BaCl2 (Pnma) was studied in HSE06@PBE, where its calculated energy gap equals 6.33 eV.
An isolated sheet of ordered InSe0.5S0.5 was studied in HSE06@PBE, where its calculated energy gap equals 2.61 eV.
SbBr3 (P6_3) was studied in revTPSS, where its calculated energy gap equals 3.08 eV.
ordered Hf0.5Zr0.5Ge2SiO8 (C2/m) was studied in HSE06@PBE, where its calculated energy gap equals 3.68 eV.
Mn2PI (P3m1) was studied in r2SCAN, where its calculated energy gap equals 0.00 eV.
Within PBE, Ca2HgSb (Fm-3m) (+3% (111) biaxial strain) is found to have a calculated energy gap of 0.00 eV.
TlBiW2O6 (Pmm2) was studied in LDA, where its calculated energy gap equals 0.00 eV.
Within HSE06@PBE, BiSbS3 (R3m) is found to have a calculated energy gap of 0.81 eV.
RuRhCo6 (Pmm2) ([010]–[001] shear strain: +5.4%) was studied in r2SCAN, where its calculated energy gap equals 0.00 eV.
Within PBE0@PBE, 4H-SiC (+1% (11-20) biaxial strain) is found to have a calculated energy gap of 3.70 eV. Measurements on unstrained SiC (4H, P63mc) find a band gap of 3.2 eV (indirect).
Within HSE06, Cs2VPbCl6 (Fm-3m) is found to have a calculated energy gap of 3.23 eV.
Within HSE06, HfZr2SiO8 (Amm2) (on the lattice of HfZr2GeO8) is found to have a calculated energy gap of 4.96 eV.
InAlN2 (P3m1) was studied in PBE, where its calculated energy gap equals 0.55 eV. Experimentally, Al0.5In0.5N (alloy, wurtzite, P63mc) has an optical gap of 2.56 eV (film, sputtered on sapphire, degenerate n-type 10^20-10^21 cm-3, Burstein-Moss shifted).
TaNb5AsP5 (Cm) ([001]–[010] shear strain: +2.25%) was studied in PBE, where its calculated energy gap equals 0.00 eV.
Within HSE06@PBE, hexagonal La2O3 (P-3m1) (ε_biax = +1.5% in the (10-10) plane, all other strains zero) is found to have a calculated energy gap of 5.73 eV. In experiments on unstrained La2O3 (P-3m1), the band gap is 6.0 eV (indirect, approximate).
SrTiO3 (P4mm) was studied in HSE06, where its calculated energy gap equals 3.34 eV. Measurements on SrTiO3 (perovskite, Pm-3m) find a band gap of 3.27 eV.
HgBa2CuO4 (P4/mmm) (ε_biax = +3% in the (001) plane, all other strains zero) was studied in BLYP, where its calculated energy gap equals 0.00 eV.
W3CrN4 (C2/m) (at 10 GPa) was studied in HSE06, where its calculated energy gap equals 0.00 eV.
Within PBEsol, Mg2SbBr (P-6m2) is found to have a calculated energy gap of 0.20 eV.
rock-salt NaF (Fm-3m) was studied in PBE, where its calculated energy gap equals 6.14 eV. In the lab, NaF (Fm-3m) shows a band gap of 11.6 eV (NaCl structure).
AsAl2B3N6 (Amm2) was studied in LDA, where its calculated energy gap equals 0.00 eV.
Within PBEsol, InGa2Al3N6 (Cm) (uniaxial [001] strain of +1%, laterally clamped) is found to have a calculated energy gap of 1.89 eV.
Within PBE, AgFeO2 (Cmcm) is found to have a calculated energy gap of 0.00 eV. In the lab, AgFeO2 (3-layer polytype, R-3m) shows an optical gap of 1.82 eV (powder, diffuse reflectance).
Co2NiSi6 (P-3m1) was studied in TPSS, where its calculated energy gap equals 0.00 eV.